DFT results

| Formula | Space group | System | Theory | Volume [Å3/atom] | observed |
|---|---|---|---|---|---|
| Ti$_5$Ge$_3$ | P6$_3$/mcm | +2% equibiaxial strain in (0001) | MACE-MPA-0 (machine-learned potential) | 16.8 | unstrained Ti5Ge3 (P63/mcm): volume = 16.06 Å³/atom (diffraction) |
| In7GaAs8 | Pm | - | DFT (PBE) | 29.2 | - |
| CaF$_2$ | Pnnm | - | PET-OMAD-S (machine-learned potential) | 15.7 | CaF2 (Fm-3m): volume = 13.59 Å³/atom (diffraction) |
| InGaO3 | R3 | - | DFT (PBE) | 12.5 | InGaO3 (P63/mmc): volume = 11.42 Å³/atom (diffraction) |